Computed values

According to r2SCAN+rVV10, cubic NbNS (P2₁3, #198) has an atomic volume of 14.2 A^3/atom. According to r2SCAN meta-GGA, the (112) surface of CaGdTiTaO7 (Imma) has a surface energy per unit area of 1.45 J/m². According to DEVSIM on a coarser mesh, from AMSET on HSE06's bands, PbSe4 (P212121) has an on-state current of the ring oscillator's n-channel transistor of 680 μA/μm and an on-state drain current per unit width of the p-MOSFET in the ring of 604 μA/μm. According to r2SCAN, from the optical spectrum, rhombohedral Mg₃VO₂N₂ (R3̄m, #166) has a Drude plasma frequency of 0.92 eV. According to r2SCAN meta-GGA, a (010) slab of orthorhombic EuDy₂Ta₂WN₆ (Cmcm, #63) has an electron work function of 3.22 eV. According to r2SCAN meta-GGA, a (111) slab of cubic ScPtAs (F4̄3m, #216) has a surface energy per unit area of 1.58 J/m². At the Ziman's formula (on r2SCAN's electron-phonon coupling, with PBEsol's spin-orbit correction) level, Sc3Sb2Te (Cmcm) (spin-orbit: if heavy) shows a r2SCAN phonon-limited temperature coefficient of resistivity α at 300 K with any correction for spin-orbit coupling of 0.373 % per K. According to G0W0@r2SCAN, trigonal Li₂In₃Sn₃ (P3̄m1, #164) has an excited-electron lifetime at 2 eV from one-shot GW of 15.5 fs, a single-shot GW inelastic MFP of excited electrons at 2 eV of 7.9 nm, a single-shot GW inelastic MFP of excited electrons at 5 eV of 2.1 nm, a quasihole lifetime at 2 eV from one-shot GW of 4.9 fs and an inelastic scattering length of holes at 2 eV in the G0W0 approximation of 2.1 nm. According to DD-r2SCANH with spin-orbit coupling, LiAuGe2Cl6 (R-3) has a theoretical bandgap of 5.87 eV. According to r2SCAN meta-GGA, monoclinic MgHgAu₄O₈ (P2/c, #13) has a bulk modulus of 102 GPa. According to r2SCAN meta-GGA, AgIn5S8 (F-43m) (temperature: 300) has a largest eigenvalue of κ_lat (r2SCAN, phonon BTE, T = 300 K) of 2.29 W m-1 K-1, an average LTC at 300 K excluding isotope scattering, from r2SCAN Boltzmann transport calculations of 2.29 W m-1 K-1, a 4ph scattering rate Γ_4ph normalised by the total rate for heat-carrying modes at 300 K (BTE with r2SCAN force constants) of 9.4 %, a r2SCAN BTE mean free path Λ50 at 50% thermal conductivity accumulation at 300 K of 56.7 nm, a r2SCAN phonon thermal conductivity in the a direction at 300 K from Boltzmann transport theory of 2.29 W m-1 K-1 and a lattice thermal conductivity along the b axis at 300 K (BTE, r2SCAN) of 2.29 W m-1 K-1. When AgIn5S8 (alloy, Fd-3m) is measured, the thermal conductivity is 2.6 W/(m K) (300 K, absolute steady-state method). According to r2SCAN+rVV10, monoclinic zinc antimonite (P2₁/c, #14) has a theoretical bandgap of 2.61 eV. At the r2SCAN+U level, orthorhombic CuPtO₂ (Pmna, #53) (temperature: 300) shows a four-phonon scattering fraction for heat-carrying modes at 300 K from the Boltzmann transport equation with r2SCAN+U of 13.8 % and a Λ50 (r2SCAN+U phonon BTE, 300 K) of 193.5 nm. According to r2SCAN meta-GGA, a (110) slab of tetragonal Mo₂MnB₂ (P4/mbm, #127) has a surface energy per unit area of 3.37 J/m². At the r2SCAN meta-GGA level, cubic Mg₃HgSe₄ (P4̄3m, #215) shows a heat of formation of -1.16 eV/atom. At the optB86b-vdW level, rhombohedral LaBiTe₃ (R3m, #160) shows an atomic volume of 36.5 A^3/atom.